Simulation summary

Formula, Space group, System, Method, Volume [Å³ per atom], measured
rock salt hafnium nitride, -, -, LDA, 11.1, volume = 11.53 Å³/atom (diffraction)
antifluorite Na2S, Fm-3m, -, PET-OMAD-S (machine-learned potential), 23.0, volume = 23.39 Å³/atom (diffraction)
NiPd, I41/amd, -, PET-OMat-S (machine-learned potential), 13.2, -
magnesium oxide (MgO), -, -, LDA, 9.2, volume = 9.34 Å³/atom (diffraction)
calcium carbide (CaC2), I4/mmm, at 15 GPa, SCAN, 13.4, CaC2 (P-1) at ambient pressure: volume = 16.32 Å³/atom (diffraction)
antifluorite Rb2Te, Fm-3m, -1% uniaxial strain along [001], LDA, 46.7, -
HgMgS2, R3m, -, PET-OMAD-S (machine-learned potential), 23.9, -
hexagonal close-packed titanium, -, at 12 GPa, PBEsol, 15.3, Ti (P63/mmc) at ambient pressure: volume = 17.66 Å³/atom (diffraction)
Na2F, P-3m1, -, PW91, 20.1, -
Ru2RhAg, P3m1, -, PET-OMat-S (machine-learned potential), 14.8, -
BNO4, I-4, -, AM05, 8.1, -
NbMo2, P-3m1, -, LDA, 15.7, -
AgCuAl2, P2/m, -, PBEsol, 14.8, -
TiPtAl2, P3m1, -, PET-MAD-S 1.6 (machine-learned potential), 15.6, -
SiGe, P-6m2, -3.6% biaxial strain in the (10-10) plane, SevenNet-l3i5 (machine-learned potential), 21.0, -
NaCl-type zinc selenide, -, -, PW91, 19.2, ZnSe (F-43m): volume = 22.55 Å³/atom (diffraction)